| Compound | Space group | System | Method | Remark | Result | experiment |
|---|---|---|---|---|---|---|
| Al2B3N3P2 | I-4m2 | - | PET-OMat-S (machine-learned potential) | - | GH 90.60 GPa; E_VRH 232.7 GPa; c11 305.4 GPa; c12 66.88 GPa; c13 129.3 GPa; c33 386.9 GPa | - |
| Kr | Fm-3m, No. 225 | at a pressure of 2 GPa | GLLB-SC | doubtful | direction-averaged hole mass mh (harmonic mean) 1.617 mₑ | - |
| manganese telluride (MnTe2) | P6_3mc, No. 186 | in the TiTe2 lattice | TPSS | - | net spin moment 1.02 μB/atom | - |
| platinum selenide (PtSe2) | P2_1/c, No. 14 | - | rev-vdW-DF2 | - | calculated band gap 0.81 eV | PtSe2 (1T, P-3m1): band gap 0.62 eV (film, bilayer, scanning tunneling spectroscopy) |
| tantalum tungsten selenide (TaW3Se8) | Pmm2, No. 25 | - | r²SCAN+D3(BJ) | - | cell volume per atom 20.9 Å³/atom | - |
| SmMnSi | P4/nmm | - | PBEsol+DMFT | 4f levels left out | calculated band gap 0.00 eV | - |
| Ti2TaAl3 intermetallic | Cmmm, No. 65 | - | PBEsol+DMFT | - | largest paramagnetic-state d-shell local moment at long times 0.210 μ_B; maximum equal-time d-shell moment 1.631 μ_B; quasiparticle mass enhancement 1.170 | - |
| cubic BaZrO3 | - | - | PBEsol | without LO-TO splitting | top zone-centre optical mode 502 cm⁻¹ | highest zone-centre phonon 516 cm⁻¹ (cubic perovskite, single crystal, infrared reflectivity with Kramers-Kronig analysis) |
| UAgGa intermetallic | P6_3/mmc, No. 194 | - | PBEsol+D3(BJ)-ATM | - | net spin moment 0.90 μB/atom | - |
| Mg6RhPt5 intermetallic | Cmmm, No. 65 | ε_[010] = -1.5%, uniaxial | BEEF-vdW | - | cell volume per atom 16.0 Å³/atom | - |
| SnCN2 | R-3m, No. 166 | - | vdW-DF3-opt1 | - | calculated band gap 0.38 eV | - |
| YAl intermetallic | Cmcm, No. 63 | - | SevenNet-0 (machine-learned potential) | - | cell volume per atom 24.2 Å³/atom | - |
| VPtAl intermetallic | P6_3/mmc, No. 194 | in the MnPtAl lattice | LDA | - | density of states N(E) averaged over approximately EF ± 0.2 eV 1.243 states/eV per atom; largest single-site spin moment (m_max) 0.000 μ_B | - |
| Sc8AsP5S2 | Immm, No. 71 | - | SevenNet-l3i5 (machine-learned potential) | - | E_f -1.62 eV per atom | - |
| Al8N4AsP3 | Cm, No. 8 | - | HSE06 | - | E_f -0.81 eV per atom | - |
| LiNbIrAl intermetallic | P-42m, No. 111 | under biaxial strain of +1.6% in the (100) plane | r²SCAN+SOC | - | calculated band gap 0.00 eV | - |